First-principles data

Formula  Symmetry  System  Functional  Remark  Result  experimental value
GaIn3  Cmmm  at 1 GPa  PBEsol  without LO-TO splitting  ω_max(Γ) 132 cm-1  -
AlB5N6  Cm  at 16 GPa  GFN1-xTB (tight binding)  -  calculated minimum direct band gap 3.840 eV  -
KLaMg2O4  P4/mmm  +3% biaxial strain in the (001) plane  PBEsol  doubtful  hole effective mass (harmonic mean over directions) 1.558 mₑ; E_strained − E_unstrained 23.52 meV per atom  -
NbBiLi2O6  P4/m  -  LAK  -  calculated minimum direct band gap 0.750 eV  -
CoWGe  P-62m  -  LDA  -  N(E) within ~0.2 eV of EF 1.318 states/eV per atom; maximum site-projected spin moment 0.000 μ_B  -
Al3AgLi2O6  C2/m  (001) in-plane biaxial strain of -1.6%  PBE+D3(BJ)  -  CBM effective mass 0.46 mₑ  -
Zn4MgO5  I-4m2  (110) in-plane biaxial strain of +1%  WC  -  CBM effective mass 0.19 mₑ  -
SiGe3  P3m1  -  PET-MAD-S 1.6 (machine-learned potential)  -  lowest optical phonon frequency at Γ (imaginary shown as negative) 54.36 cm-1  -
hexagonal diamond (carbon)  -  at 4 GPa  rSCAN  -  hole effective mass (harmonic mean over directions) 0.421 mₑ  C (diamond, Fd-3m) at ambient pressure: hole mass = 1.1 m_e (300 K)
TmN  Fm-3m  -  PBE  -  cell volume per atom 14.0 Å³/atom  volume = 13.90 Å³/atom (diffraction)
Cr2SmLaO6  Pmc21  -  PBE+U  -  unit-cell parameter a 7.820 Å; cell parameter along the b axis 5.483 Å; lattice parameter c 5.612 Å  -
Hf2CaSrO6  P4/mmm  -  MACE-MPA-0 (machine-learned potential)  -  polycrystalline shear modulus in the Voigt-Reuss-Hill approximation 89.06 GPa; Hill-averaged Young's modulus 226.9 GPa; C11 339.8 GPa; C12 81.91 GPa; C13 80.09 GPa; C33 341.8 GPa  -
ZnLiH2  P4/mmm  -  PBEsol  without LO-TO splitting  ω_max(Γ) 1329 cm-1  -
Mn2Au2AsSb  P4mm  -  PBE  doubtful: it includes the strain energy of another functional's geometry  formation energy 0.12 eV per atom  -
zincblende SiGe  -  under biaxial strain of +3.6% in the (110) plane, other dimensions fixed  PBE  -  E_strained − E_unstrained 30.85 meV per atom; average in-plane stress (σxx + σyy)/2 (tensile > 0) 5.741 GPa  -
HfZr2TiN4  Cm  -  PBE  -  formation energy -1.66 eV per atom  -
Cs2AgYI6  P4/mmm  -  PET-OMAD-S (machine-learned potential)  -  formation energy -1.33 eV per atom  -
InB5P6  Amm2  -  rev-vdW-DF2  -  N(E) within ~0.4 eV of EF 0.095 states/eV per atom  -
InAlPAs  Pmm2  -2% uniaxial strain along [100]  PBE  doubtful  CBM effective mass 0.11 mₑ  -
Li2S3 (lithium trisulfide)  Cmc21  -  r²SCAN  -  calculated minimum direct band gap 2.345 eV  -
anti-CdI2-type tantalum hemicarbide  -  -  PBE  -  unit-cell parameter a 3.124 Å; lattice parameter c 4.963 Å; density ρ 14.80 g/cm³; average distance from each atom to its closest neighbor 2.197 Å  a = 3.1, c = 4.93 Å (hexagonal), density = 15.1 g/cm³ (298 K)
InAg  P4/mmm  under biaxial strain of +3% in the (110) plane, other dimensions fixed  MS2  -  N(E) within ~0.2 eV of EF 0.346 states/eV per atom; average band velocity magnitude at EF 12.12 10⁵ m/s  -
CrSi4NbN6  P-3m1  -  PET-OMat-S (machine-learned potential)  -  lowest optical phonon frequency at Γ (imaginary shown as negative) -162.4 cm-1  -
RbCdBr3  Pm-3m  -  rSCAN  -  formation energy -1.50 eV per atom  RbCdBr3 (Pnma): formation enthalpy = -727 kJ/mol (by solution calorimetry)
Cu2H2OS  Pm  (001) in-plane biaxial strain of +0.8%  PBE  -  E_strained − E_unstrained 0.198 meV per atom; average in-plane stress (σxx + σyy)/2 (tensile > 0) 0.417 GPa  -
cubic barium fluoride  -  -  PBEsol  -  cell volume per atom 19.6 Å³/atom  volume = 19.86 Å³/atom (diffraction)
CsHgBr3  Pm-3m  -1% uniaxial strain along [111]  r²SCAN  -  cell volume per atom 35.2 Å³/atom  unstrained CsHgBr3 (Pm-3m): volume = 38.42 Å³/atom (diffraction)
PtCrTe4  P2/m  -  HSE06  -  maximum site-projected spin moment 3.242 μ_B  -
auricupride (Cu3Au)  -  uniaxial [001] strain of +1%  PBE  -  N(E) within ~0.2 eV of EF 0.296 states/eV per atom; average band velocity magnitude at EF 8.432 10⁵ m/s  -
MnCoCl2Br2  C2/m  -  rVV10  not the ground state  total magnetic moment per atom 1.32 μ_B/atom  -
γ-silicon nitride  Fd-3m  -  PBE  -  calculated minimum direct band gap 3.374 eV  band gap = 4.85 eV (powder, soft X-ray emission and absorption)
bismuth-IV  -  (001) in-plane biaxial strain of +0.5%  PBE  -  cell volume per atom 32.8 Å³/atom  unstrained Bi (R-3m): volume = 35.07 Å³/atom (78 K, diffraction)